DFT results

Formula & Symmetry & System & Method & Remark & Result & experiment \\
\hline
Au3Bi & Pmmn & - & DFT (PBE) & doubtful: it includes the strain energy of another functional's geometry & E_form 0.02 eV per atom & - \\
ZnMg6O7 & C2/m, no. 12 & neutral zinc on the magnesium site (site 2 of 3), cell size N_atoms = 42 & DFT (PBEsol) & - & calculated largest gap near EF 3.448 eV; calculated energy gap between occupied and unoccupied states 3.448 eV & - \\
cobalt aluminide(10-10) surface & R-3m, no. 166 & slab thickness = 6.2 Å & DFT (PBEsol) & - & magnetization M 0.33 Bohr magnetons per atom & - \\
Mo3NaSe3(0001) surface & P6_3/m, no. 176 & slab thickness = 9.0 Å & SevenNet-0+D3(BJ) (machine-learned potential) & - & γ_surf 1.16 J m⁻² & - \\
In2Au4Rb & I4/mcm, no. 140 & neutral indium vacancy defect, vs. pure elements, 28 atoms/cell & PET-OMAD-S (machine-learned potential) & - & formation energy 1.63 eV & - \\
WTa2N3(10-10) surface & P-62m, no. 189 & slab thickness = 4.5 Å & DFT (PBE) & doubtful: it includes the strain energy of another functional's geometry & γ_surf 2.87 J m⁻² & - \\
Al2GaN3 & P3m1, no. 156 & arsenic substitutional on nitrogen (next to 4 Al), 1 in every 12 substituted & HSE06@PBE & - & calculated largest gap near EF 1.655 eV; calculated energy gap between occupied and unoccupied states 1.655 eV & Al2GaN3 (alloy, P63mc): band gap 4.87 eV (film, optical transmittance and reflectance) \\
ScMgB4 & Immm, no. 71 & - & DFT-LDA & - & calculated band gap Eg 0.00 eV & - \\
In & - & (001) film, about 7 Å thick & DFT (PBEsol) & - & E_vac − EF 4.20 eV & - \\
CrTi2N3(001) surface & Immm, no. 71 & slab thickness = 8.8 Å & r2SCAN meta-GGA & - & γ_surf 2.81 J m⁻² & - \\
indium antimonide(110) surface & - & slab thickness = 14.1 Å & DFT (PBEsol) & - & calculated minimum vertical band gap 0.375 eV & bulk InSb (F-43m): band gap 0.16 eV \\
Nb3Ti2HfCN5 & Cm, no. 8 & - & DFT (PBEsol) & - & E_form -1.45 eV per atom & - \\
fcc La & Fm-3m & - & r2SCAN meta-GGA & - & V/N 37.2 Å³/atom & volume 37.30 Å³/atom (diffraction) \\
H4SnN2F2 & C2/m & sheet, 2 layers & r2SCAN+D3(BJ) & - & cleavage energy 0.54 J m⁻² & - \\
ordered RuTe0.5Se1.5 & P2_1, no. 4 & - & DFT (PBEsol) & - & Hill-averaged shear modulus GH 94.31 GPa; polycrystalline Young's modulus (Hill) 233.9 GPa; frequency of the highest optical mode at Γ in the computed cell 280.2 cm^-1; enthalpy of mixing ΔH_mix from the Pa-3 end members RuTe2 and RuSe2 31.61 meV/atom; Voigt-Reuss-Hill Poisson ratio ν_VRH 0.240; vL (polycrystal) 5.685 km s⁻¹ & - \\
Cd2CaP2(11-20) surface & P-3m1, no. 164 & slab thickness = 8.5 Å & HSE06 hybrid DFT & - & electron affinity χ 3.26 eV & - \\
Pd2LaGe2 & I4/mmm, no. 139 & barium substitutional on lanthanum, 1 in every 5 substituted & rVV10 & - & DOS near EF (about ±0.4 eV) 0.618 states/eV per atom & - \\
WVN2(100) surface & Imm2, no. 44 & slab thickness = 5.6 Å & BLYP & - & E_vac − EF 4.23 eV & - \\
alumina & R-3, no. 148 & neutral aluminum vacancy defect (site 2 of 3), 40-atom supercell, Al-rich conditions & SevenNet-l3i5+D3(BJ) (machine-learned potential) & - & formation energy 12.18 eV & - \\
Mo2WNbSe8 & P-6m2, no. 187 & - & LAK & - & DOS near EF (about ±0.4 eV) 0.218 states/eV per atom & - \\
magnesium germanium nitride(11-20) surface & P3m1, no. 156 & slab thickness = 8.0 Å & HSE06 hybrid DFT & - & electron affinity χ 3.73 eV & - \\
scheelite lanthanum niobate & - & neutral oxygen vacancy defect, cell size N_atoms = 24 & WC & - & calculated largest gap near EF 2.717 eV; calculated energy gap between occupied and unoccupied states 0.979 eV & undoped LaNbO4 (monoclinic fergusonite, C2/c): band gap 4.35 eV (powder, UV-vis diffuse reflectance) \\
Ni3Pt3Fe2 & Pmm2, no. 25 & neutral iron vacancy defect (site 2 of 2), vs. pure elements, 32 atoms/cell & DFT (PBEsol) & - & formation energy 1.49 eV & - \\
rutile germanium dioxide & - & (001) biaxial strain, ε∥ = -2% & DFT (PBE) & - & lattice parameter a 4.396 Å; lattice parameter c 2.947 Å & unstrained GeO2 (rutile, P42/mnm): a = 4.394, c = 2.852 Å \\
Si4Ge3C & P-43m, no. 215 & - & DFT (PBE) & - & DOS near EF (about ±0.4 eV) 0.092 states/eV per atom & - \\
selenium & P3_121, no. 152 & neutral selenium self-interstitial, cell size N_atoms = 27 & HSE06 hybrid DFT & - & calculated largest gap near EF 1.041 eV; calculated energy gap between occupied and unoccupied states 1.041 eV & undoped Se (P3121): band gap 1.74 eV \\
Al2Ru3Si & P-3m1, no. 164 & - & PET-OMAD-S (machine-learned potential) & - & vt (polycrystal) 3.639 km s⁻¹; θD from the mean sound velocity 517.1 K & - \\
VHfO4(010) surface & Pc, no. 7 & slab thickness = 9.9 Å & PW91 & - & magnetization M 0.17 Bohr magnetons per atom & - \\
rhombohedral chromium(III) chloride & - & sheet, 2 ML & rVV10 & - & magnetization M 0.75 Bohr magnetons per atom & - \\
ZnLi & - & (111) film, thickness ≈ 11 Å, Au substituted for the outermost Li & PBEsol+D3(BJ) & - & DOS near EF (about ±0.2 eV) 0.310 states/eV per atom & - \\
Al3As2Sb & P3m1, no. 156 & neutral aluminum vacancy defect (next to 4 As), vs. pure elements, 24 atoms/cell & DFT (PBEsol) & doubtful & formation energy 3.36 eV & - \\
Na3SbSe2S2 & Fmm2 & - & PET-OMat-S (machine-learned potential) & doubtful: the cell and its end members may not have kept one structure & enthalpy of mixing ΔH_mix from the I-43m end members Na3SbS4 and Na3SbSe4 -3.019 meV/atom & - \\